First-principles data

At the r2SCAN level, Y4ZrSi in Pbcm, No. 57 shows a volume of 28.2 Å3/atom. At the r2SCAN level, Ga2SiN3 in I-4m2, No. 119 shows a volume of 10.9 Å3/atom. At the r2SCAN+rVV10 level, SnMoN2 in Pmn21, No. 31 shows a volume of 14.0 Å3/atom. According to r2SCAN, LaCoSi2 in Cmcm, No. 63 has a volume of 18.0 Å3/atom. When BaSO4 (Pnma) is measured, the volume is 14.46 Å³/atom (diffraction). At the r2SCAN level, BaSO4 in F-43m, No. 216 shows a volume of 16.1 Å3/atom. At the r2SCAN level, SrSn2O5 in P42/mnm, No. 136 shows a volume of 15.7 Å3/atom. According to r2SCAN+rVV10, Lu2SnO4 in C2/c has a volume of 14.5 Å3/atom. According to r2SCAN, Zr3RuO in Cmcm, No. 63 has a volume of 16.8 Å3/atom.